Computed values

MgHfN2 (Pnma)
functional: HSE
calculated lowest direct band-gap energy E_dir: 2.729 eV

PbSnTl2S3 (Cm, no. 8)
functional: HSE
calculated lowest direct band-gap energy E_dir: 1.266 eV

CdAg2GeTe2Se2 (C2, no. 5), +1.5% biaxial strain parallel to (100)
functional: GW (G0W0 from r²SCAN)
calculated lowest direct band-gap energy E_dir: 0.561 eV

In5GaP5As (P3m1), +2% biaxial strain in the (11-20) plane
functional: PBEsol0
calculated lowest direct band-gap energy E_dir: 1.230 eV

InTl2Rb3O6 (C2/m, no. 12)
functional: HSE
calculated lowest direct band-gap energy E_dir: 2.506 eV

SnPtS2Se (C2/m, no. 12)
functional: AM05
calculated lowest direct band-gap energy E_dir: 0.883 eV

TiSiC2 (R3m, no. 160), -1% biaxial strain parallel to (0001)
functional: DFT-LDA
calculated lowest direct band-gap energy E_dir: 1.096 eV

CuAuSb2Se4 (I-4, no. 82)
functional: CAM-B3LYP
calculated lowest direct band-gap energy E_dir: 3.152 eV

beta-silicon nitride
functional: TPSSh
calculated lowest direct band-gap energy E_dir: 5.535 eV
observed: Si3N4 (c (cubic), Fd-3m): band gap 4.8 eV

KGeAs (P6_3mc, no. 186), at the lattice parameters of KGeP
functional: HSEsol
calculated lowest direct band-gap energy E_dir: 1.536 eV

CaBaPH (P6_3mc, no. 186)
functional: HISS
calculated lowest direct band-gap energy E_dir: 2.754 eV

Al2InYN4 (I-4, no. 82), +3% biaxial strain parallel to (001)
functional: B3PW91
calculated lowest direct band-gap energy E_dir: 3.426 eV
elastic strain energy: 8.417 meV atom⁻¹
avg. in-plane stress (+ = tension): 3.157 GPa

ordered Mg0.875Cd0.125O (Pmmm, no. 47)
functional: GGA-PBEsol
calculated lowest direct band-gap energy E_dir: 3.409 eV

antimony nitride (SbN) (C2/m, no. 12)
functional: HSE06+D3(BJ)
calculated lowest direct band-gap energy E_dir: 2.518 eV

WPtCaO6 (P312, no. 149), at the lattice parameters of SrPtWO6
functional: r²SCAN
calculated lowest direct band-gap energy E_dir: 2.342 eV

ZnCu2SiSe2Te2 (C2, no. 5)
functional: DFT-LDA
calculated lowest direct band-gap energy E_dir: 0.231 eV

ordered Hg0.25Zn0.75Te (P-43m, no. 215)
functional: B3LYP+SOC
calculated lowest direct band-gap energy E_dir: 1.123 eV

tetradymite (Bi2Te2S) (R-3m, no. 166)
functional: r²SCAN+rVV10
calculated lowest direct band-gap energy E_dir: 0.555 eV
observed: band gap 0.22 eV (polycrystal, from the Seebeck coefficient against temperature)

BiSnO2Cl (I4mm, no. 107), at the lattice parameters of SnBiO2Br
functional: HSE
calculated lowest direct band-gap energy E_dir: 2.693 eV

gamma-indium monoselenide, -1.2% biaxial strain parallel to (0001)
functional: r²SCAN+D4
calculated lowest direct band-gap energy E_dir: 1.077 eV
observed: unstrained InSe (rhombohedral, R3m): smallest direct gap 1.35 eV

ordered In0.4Ga0.6N (Imm2, no. 44)
functional: rev-vdW-DF2
calculated lowest direct band-gap energy E_dir: 0.473 eV
observed: In0.4Ga0.6N (alloy, P63mc): band gap 2.05 eV (film, optical transmission)

NaH2N (Pmmn, no. 59)
functional: HSE
calculated lowest direct band-gap energy E_dir: 3.519 eV

CsScS2 (P-3m1)
functional: AM05+SOC
calculated lowest direct band-gap energy E_dir: 1.901 eV

stannite-type SnHgCu2S4, -0.75% biaxial strain parallel to (001)
functional: HSE
calculated lowest direct band-gap energy E_dir: 0.859 eV
elastic strain energy: 0.678 meV atom⁻¹
avg. in-plane stress (+ = tension): -0.621 GPa
observed: unstrained SnHgCu2S4 (I-42m): band gap 0.9 eV (powder, diffuse reflectance)

stannite-type copper cadmium tin selenide
functional: HSEsol
calculated lowest direct band-gap energy E_dir: 0.659 eV
observed: band gap 0.96 eV (tetragonal)

Cu2GeS2Se (Imm2, no. 44), -1% biaxial strain parallel to (001)
functional: HSE
calculated lowest direct band-gap energy E_dir: 0.806 eV
elastic strain energy: 1.155 meV atom⁻¹
avg. in-plane stress (+ = tension): -0.943 GPa

ordered Cd0.5Hg0.5S (R3m, no. 160), external pressure of 3 GPa
functional: r²SCAN+D3(BJ)-ATM
calculated lowest direct band-gap energy E_dir: 0.530 eV

vacancy-ordered double perovskite rubidium hexabromopalladate
functional: HSE06@PBE
calculated lowest direct band-gap energy E_dir: 1.465 eV

rhombohedral tricalcium silicate (R3m, no. 160)
functional: r²SCAN
calculated lowest direct band-gap energy E_dir: 3.822 eV

ZnLi2GeSe4 (I-42m, no. 121)
functional: TM
calculated lowest direct band-gap energy E_dir: 1.522 eV
observed: ZnLi2GeSe4 (Pc): band gap 2.5 eV (powder, diffuse reflectance)

TlRb2NaF6 (R-3, no. 148), -1.5% biaxial strain parallel to (0001)
functional: mBJ
calculated lowest direct band-gap energy E_dir: 5.903 eV

Zn2CaP2 (P-3m1, no. 164)
functional: HSE06@PBE
calculated lowest direct band-gap energy E_dir: 1.924 eV